DFT results

tetragonal ordered Zr0.5Ti0.5O2 (I-4m2), (100)-oriented surface, 7.8-Å-thick slab by HSEsol -> calculated bandgap energy 4.49 eV; vs experimental value: bulk Zr0.5Ti0.5O2 (alloy, Pbcn): band gap 3.65 eV (diffuse reflectance at room temperature)
antifluorite Li2Te by PBE+D3(BJ)+SOC -> calculated bandgap energy 2.16 eV